Computed values

Q: What does SevenNet-0 (machine-learned potential) give for Ruddlesden-Popper Sr2SnO4 (space group I4/mmm) (+1.2% biaxial strain in the (100) plane)?
A: The volume is 16 A^3/atom.

Task: estimate the PET-MAD-S 1.6 (machine-learned potential) result for ordered Si<sub>0.5</sub>Ge<sub>0.5</sub> (space group #8) (at 3 GPa).
Answer: volume 21 A^3/atom

Q: What does r²SCAN give for luzonite-type Ga<sub>0.75</sub>Al<sub>0.25</sub>As?
A: The volume is 23 A^3/atom.

Task: estimate the PBEsol result for ordered Sn<sub>0.1</sub>Ge<sub>0.9</sub> (space group #44) ([001] axis strained uniaxially by +1.6%).
Answer: volume 24 A^3/atom

Task: estimate the PET-OMat-S (machine-learned potential) result for VTaO<sub>5</sub> (space group #12) (under biaxial strain of +2% in the (001) plane).
Answer: volume 17 A^3/atom
In the lab, unstrained VTaO5 (Pnma) shows a volume of 16.19 Å³/atom (diffraction).

Q: What does PET-OMat-S+D3(BJ) (machine-learned potential) give for ZrS<sub>2</sub> (space group #164) (under biaxial strain of -1% in the (0001) plane)?
A: The volume is 21 A^3/atom.

Q: What does MACE-MPA-0 (machine-learned potential) give for Mg<sub>2</sub>Ba<sub>2</sub>Li<sub>2</sub>O<sub>5</sub> (space group #164)?
A: The volume is 13 A^3/atom.

Task: estimate the PBE result for Bi<sub>8</sub>Cu<sub>2</sub>NiLa<sub>4</sub> (space group #121).
Answer: volume 28 A^3/atom

Q: What does rigid-ion Morse (force field) give for Mg3ZnO4 (space group Pmm2) (+0.75% biaxial strain in the (010) plane)?
A: The volume is 11 A^3/atom.

Task: estimate the PBE result for Zn<sub>4</sub>W<sub>3</sub>Nb<sub>3</sub> (space group #38) (under biaxial strain of -1.2% in the (010) plane).
Answer: volume 16 A^3/atom

Task: estimate the vdW-DF-cx result for MoTaS<sub>2</sub>Te<sub>2</sub> (space group #187) ([0001] axis strained uniaxially by -1.6%).
Answer: volume 21 A^3/atom

Q: What does PBE give for FeCo2Pt (space group Cm) (-0.75% uniaxial strain along [001])?
A: The volume is 12 A^3/atom.

Q: What does r²SCAN give for ordered InGa$_{0.5}$Al$_{0.5}$O$_3$ (space group #146) (7.5 GPa)?
A: The volume is 10 A^3/atom.

Task: estimate the r2SCAN+rVV10 result for cubic RuO<sub>4</sub> (at 0.5 GPa).
Answer: volume 14 A^3/atom

Q: What does PBEsol give for Sn<sub>2</sub>ScKO<sub>6</sub> (space group #38) (at 4 GPa)?
A: The volume is 13 A^3/atom.

Task: estimate the PET-OMat-S (machine-learned potential) result for ordered Ge<sub>1.5</sub>Si<sub>1.5</sub>N<sub>4</sub> (space group #6) ([100] axis strained uniaxially by +0.5%).
Answer: volume 12 A^3/atom

Q: What does PBEsol give for PtRuS<sub>4</sub> (space group #65) (at 9 GPa)?
A: The volume is 17 A^3/atom.

Q: What does PBEsol give for Na<sub>3</sub>Sb (space group #25)?
A: The volume is 28 A^3/atom.
In the lab, Na3Sb (P63/mmc) shows a volume of 29.48 Å³/atom (diffraction).

Task: estimate the PBE+U result for CoFeCs<sub>6</sub>O<sub>5</sub> (space group #8).
Answer: volume 27 A^3/atom

Task: estimate the MACE-MPA-0 (machine-learned potential) result for RuZrSr<sub>2</sub>O<sub>6</sub> (space group #124).
Answer: volume 14 A^3/atom

Task: estimate the PET-OMat-S+D3(BJ) (machine-learned potential) result for B3V3N8 (space group Pm).
Answer: volume 10 A^3/atom

Q: What does PBE+U give for CuV3O7 (space group R-3)?
A: The volume is 12 A^3/atom.

Q: What does PET-OMat-S (machine-learned potential) give for ordered Zr<sub>0.8</sub>Ti<sub>0.2</sub>N (space group #166) (under biaxial strain of +0.5% in the (0001) plane)?
A: The volume is 12 A^3/atom.

Task: estimate the PBE result for HfZr3Ti2N6 (space group Amm2) (+3% biaxial strain in the (001) plane).
Answer: volume 12 A^3/atom